Experimentally, Al2O3 (R-3c) has a volume of 8.50 Å³/atom (diffraction). Within SevenNet-l3i5+D3(BJ) (machine-learned potential), rhombohedral alumina (Al2O3) in #148 is found to have a V/N of 9.0 Å^3/atom.
Within DFT-PBE, rhombohedral InB3P2Sb2 in #160 is found to have a V/N of 18.5 Å^3/atom.
Experiment gives CaAl2Ge2 (P-3m1) a volume of 21.68 Å³/atom (293 K, diffraction). Within DFT-PBE, trigonal CaAl2Ge2 in #164 is found to have a V/N of 21.9 Å^3/atom.
Within DFT-PBEsol, trigonal ordered Mg0.25Cd0.75O in #156 is found to have a V/N of 15.2 Å^3/atom.
trigonal Sc2AlN3 in #164 was studied in PET-OMAD-S+D3(BJ) (machine-learned potential), where its V/N equals 10.0 Å^3/atom.
Within DFT-PBE, rhombohedral ordered CdS0.6Se0.4 in #160 is found to have a V/N of 27.5 Å^3/atom.
Within DFT-PBE, cubic Cd3PbSe4 in #221 is found to have a V/N of 25.3 Å^3/atom.
rhombohedral NaLiTa2O6 in #155 was studied in DFT-PBEsol, where its V/N equals 11.3 Å^3/atom.
Measurements on Ta (Im-3m) find a volume of 18.06 Å³/atom (diffraction). bcc tantalum was studied in DFT-PBE, where its V/N equals 18.3 Å^3/atom.
Within PET-MAD-S 1.6 (machine-learned potential), monoclinic Ga6P2As3Sb in #8 is found to have a V/N of 22.8 Å^3/atom.
orthorhombic MnCoNi2 in #47 was studied in MEAM (force field), where its V/N equals 11.3 Å^3/atom.
Within DFT-PBE, monoclinic ordered Sc0.75In0.25N in #11 is found to have a V/N of 11.9 Å^3/atom.
Experimentally, LiTaO3 (R3c) has a volume of 10.56 Å³/atom (diffraction). Within MACE-MPA-0+D3(BJ) (machine-learned potential), orthorhombic lithium tantalate (LiTaO3) in #63 is found to have a V/N of 14.3 Å^3/atom.
Within DFT-PBEsol, orthorhombic ordered Ga0.25Al0.75As in #38 is found to have a V/N of 22.9 Å^3/atom.
monoclinic ordered Zr0.5Ti0.5O2 in #7 was studied in DFT-r2SCAN, where its V/N equals 11.0 Å^3/atom.
As measured, ZnSe (F-43m) has a volume of 22.76 Å³/atom (diffraction). Within PET-OMAD-S (machine-learned potential), zinc blende ZnSe is found to have a V/N of 22.4 Å^3/atom.